| formula | symmetry | system | method | result | lab value |
|---|---|---|---|---|---|
| PdHf8Ti15O48 | Cm | - | r2SCAN meta-GGA | formation energy -3.34 eV/atom | - |
| Ca7Zn8PdO16 | Pmn21 | - | r2SCANh | formation energy -2.21 eV/atom | - |
| zinc-blende InAs | F-43m | - | HSE06 hybrid DFT | calculated least direct gap 0.43 eV; calculated band gap with spin-orbit coupling 0.30 eV | band gap = 0.35 eV (bulk), band gap = 0.42 eV (zinc blende) |
| PdAlTe2 | P-3m1 | - | r2SCAN+rVV10 | density 5.80 g/cm³; energy above competing phases 189 meV/atom; cohesive energy 3.65 eV/atom; states at Fermi level 0.33 per eV per atom | - |
| LiNiSn | Pmmn | (113) surface, no spin | r2SCAN meta-GGA | surface energy 0.72 J/m2 | - |
| Ti3Cr2Ge3 | P63/mcm | (0001) surface plane | r2SCAN meta-GGA | work function 3.98 eV | - |
| Cs3ErAs2 | Ibam | - | r2SCAN meta-GGA | formation energy -0.88 eV/atom | - |
| SrCa2AlO4F | I4/mcm | - | HSE06 hybrid DFT | calculated least direct gap 6.90 eV | - |